First-principles data

In4BAs3Sb2 (space group R3m, rhombohedral), (11-20) biaxial strain, ε = +1.5% by r²SCAN -> volume 28.3 Å³/atom
Ba2GaNbO6 (space group P4/mmm, tetragonal), under uniaxial strain of -0.8% in the [100] direction by r²SCAN -> energy relative to the unstrained cell 0.685 meV/atom, uniaxial stress, positive in tension -2.076 GPa
HfRh6Sn (space group P4/mmm, tetragonal) by GGA-PBEsol -> lattice constant a 3.904 Å, lattice constant c 7.791 Å, density 12.79 g/cm³, mean distance to the nearest neighbour 2.754 Å
SnSi4 (space group I-4m2, tetragonal), (001) biaxial strain, ε = -1% by HSE -> computed smallest direct gap 0.872 eV
Mn2Ga3 (space group P-3m1, trigonal), -3.6% (0001) biaxial strain, out-of-plane dimension fixed by LDA -> energy relative to the unstrained cell 48.21 meV/atom, mean in-plane stress, positive in tension -17.17 GPa
C2N4O4S3 (space group C2/c, monoclinic) by HSE06+D3 -> lattice constant a 14.39 Å, lattice constant b 8.450 Å, lattice constant c 8.608 Å, density 1.951 g/cm³, mean distance to the nearest neighbour 1.370 Å, β of the conventional cell 128.6 °; vs lab value: b = 8.436 Å (single crystal, 293 K, single-crystal X-ray diffraction, on the paper's own axes)
YAlTa2O8 (space group P2, monoclinic) by MACE-MPA-0 (machine-learned potential) -> lowest optical phonon at the zone centre (negative if imaginary) 68.89 cm⁻¹
HfSn3S8 (space group P3m1, trigonal) by HSE06+D3(BJ) -> computed smallest direct gap 2.508 eV
CuAu-ordered copper indium disulfide by evGW0@r2SCAN -> onset of strong absorption (10 per μm) 2.077 eV, reflectance at 589 nm 25.70 %, refractive index at 589 nm 2.964, extinction coefficient at 589 nm 0.494, refractive index at 193 nm 2.479, extinction coefficient at 193 nm 1.860; vs lab value: CuInS2 (chalcopyrite, I-42d): refractive index = 2.6
Hg3ZnS2Te2 (space group P3m1, trigonal), (0001) biaxial strain, ε = +2.4% by vdW-DF2 -> energy relative to the unstrained cell 7.791 meV/atom, mean in-plane stress, positive in tension 1.541 GPa
In2S2Te (space group Immm, orthorhombic) by rSCAN -> density of states within about 0.2 eV of the Fermi level 0.220 states/eV per atom
ScGeNO2 (space group I212121, orthorhombic), at the lattice parameters of ScHfNO2 by GGA-PBEsol -> computed band gap 0.36 eV